DFT results

Within GGA-PBEsol, SrCa6Pb (space group P4/mmm) is found to have a lattice parameter a of 5.287 angstrom, a cell parameter along the c axis of 10.63 angstrom, a crystallographic density D_x of 2.990 g/cm³ and a mean nearest-neighbour distance of 3.589 angstrom. Within GGA-PBEsol, RbInTe2 (space group I4/mcm) (remark: doubtful: it includes the strain energy of another functional's geometry) is found to have a formation energy of -0.67 eV per atom. ZrTaSi2 (space group Pmmm) was studied in PET-OMAD-S (machine-learned potential) (remark: without LO-TO splitting), where its maximum zone-center phonon frequency (no LO-TO splitting) equals 402 cm⁻¹. GeSi3O8 (space group C2/m) (under biaxial strain of +2.25% in the (010) plane, other dimensions fixed) was studied in GGA-PBE, where its m_e* equals 0.38 m₀. Ti (space group Fm-3m) was studied in GGA-PBE, where its K_0 equals 107 GPa. Experiment gives Ti (hcp, P63/mmc) a bulk modulus of 107 GPa (polycrystal). In2Al2PSb3 (space group Pmm2) was studied in GGA-PBEsol, where its lowest optical phonon frequency at Γ (imaginary shown as negative) equals 39.19 cm⁻¹. CsNa2 (space group P63/mmc) was studied in GGA-PBE, where its mean density of states in a window of roughly ±0.4 eV centred on E_F equals 0.593 states/eV per atom. NaS (space group F-43m) was studied in GGA-PBE, where its calculated band gap equals 0.00 eV. Within PBE+D3(BJ), TaW2SnS8 (space group Pmm2) is found to have a formation energy of -0.69 eV per atom. MgGeO2 (space group P4mm) was studied in SCAN (remark: doubtful: it includes the strain energy of another functional's geometry), where its formation energy equals -1.80 eV per atom. Within GGA-PBEsol, C15 ScAl2 (space group Fd-3m) is found to have a mean atomic volume of 17.8 Å³ per atom. Ti3Hf5C4 (space group P3m1) was studied in PET-OMat-S (machine-learned potential), where its lowest optical phonon frequency at Γ (imaginary shown as negative) equals 29.48 cm⁻¹. SnCdS2 (space group P4mm) was studied in vdW-DF-cx, where its mean magnitude of the group velocity on the Fermi surface equals 3.770 10⁵ m/s. ScBN2 (space group P3m1) was studied in r²SCAN, where its mean atomic volume equals 10.2 Å³ per atom. Within SevenNet-l3i5 (machine-learned potential), fcc Co is found to have a mean atomic volume of 10.9 Å³ per atom. When it is measured, the volume is 11.17 Å³/atom (diffraction). SbAlNP (space group R3m) (cell parameters taken from GaAlNP) was studied in PET-MAD-S 1.6 (machine-learned potential) (remark: without LO-TO splitting), where its maximum zone-center phonon frequency (no LO-TO splitting) equals 674 cm⁻¹. rutile VO2 (space group P42/mnm) (spins ferromagnetic) was studied in r²SCAN, where its mean density of states in a window of roughly ±0.4 eV centred on E_F equals 0.467 states/eV per atom, its spin polarization near the Fermi level equals 99.56 % and its largest on-site spin moment equals 1.128 μ_B. Within LDA, GeBi2S2Te2 (space group R3m) is found to have a mean density of states in a window of roughly ±0.2 eV centred on E_F of 0.134 states/eV per atom. AlIn3N4 (space group Cm) was studied in HSE06@PBE, where its calculated lowest direct bandgap equals 1.347 eV. wurtzite InP (space group P63mc) (uniaxial strain ∥ [1-100]: +1.6%) was studied in GFN1-xTB (tight binding), where its lowest optical phonon frequency at Γ (imaginary shown as negative) equals 46.20 cm⁻¹. NaLiAs2F12 (space group R-3m) (under 3 GPa) was studied in GGA-PBE, where its volumetric change equals -8.194 %. CrFeCoSi (space group F-43m) (under 10 GPa) was studied in LDA, where its magnetic moment per atom equals 0.45 Bohr magnetons per atom. Measurements on CrFeCoSi (alloy, Fm-3m) at ambient pressure find a saturation moment per atom of 0.705 μB (saturation magnetization). Within GGA-PBE, Al4AsP3 (space group P-43m) is found to have a mean atomic volume of 21.5 Å³ per atom. Within GFN1-xTB (tight binding), Bi4Se3Te3 (space group Pm) (biaxially strained by +0.5% in the (001) plane) is found to have a mean atomic volume of 27.4 Å³ per atom.